DFT results

[GFN1-xTB (tight binding)] rocksalt indium nitride, +2.4% equibiaxial strain in (001): volume = 15.0 Å³ per atom [measured: unstrained InN (P63mc): volume = 15.39 Å³/atom (diffraction)]
[DFT-PBE] CsH (cesium hydride) [Pm-3m]: shear modulus (Hill average) = 8.13 GPa, Young's modulus (Hill average) = 20.32 GPa, elastic constant C11 = 41.88 GPa, elastic constant C12 = -0.57 GPa, elastic constant C44 = 3.71 GPa
[MACE-MPA-0 (machine-learned potential)] NaKNb2O6 [R3]: elastic constant C11 = 181.1 GPa, elastic constant C12 = 74.29 GPa, elastic constant C13 = 52.72 GPa, elastic constant C33 = 179.8 GPa, elastic constant C44 = -3.89 GPa
[DFT-PBE] PbSiGe2 [P3m1]: density of states within about 0.4 eV of the Fermi level = 0.167 states/eV per atom
[DFT-PBEsol] NbFeN2 [P-4m2] (remark: doubtful): volume = 11.0 Å³ per atom
[DFT-PBEsol] CdHgS2 [P3m1], [0001] axis strained uniaxially by -1%: lattice constant a = 4.163 Å, lattice constant c = 6.683 Å, density = 6.242 g/cm³, mean distance to the nearest neighbour = 2.532 Å, shortest distance from Hg to its first shell of neighbours = 2.541 Å, longest distance from Hg to its first shell of neighbours = 2.550 Å
[r2SCAN+rVV10] CrOsO6 [P4/mbm] (remark: doubtful: it includes the strain energy of another functional's geometry): energy of formation = -1.17 eV per atom
[EAM (force field)] TiTaAl2 [Pmmm], at p = 6 GPa (remark: doubtful: it relaxed to a cell whose proportions differ from the given one's by over 8%; without LO-TO splitting): top optical phonon = 298 cm⁻¹
[revPBE] NaAgH2O2 [Pm]: density of states within about 0.2 eV of the Fermi level = 0.036 states/eV per atom
[DFT-r2SCAN] AuLi2AsO4 [P-42m] (remark: doubtful: it includes the strain energy of another functional's geometry): energy of formation = -1.42 eV per atom
[DFT-PBEsol] Au2S3 (gold(III) sulfide) [Fdd2]: volume = 20.2 Å³ per atom
[rVV10] SnZnO2 [P4mm], at p = 1.5 GPa: hole mass (harmonic mean over directions) = 0.929 m_e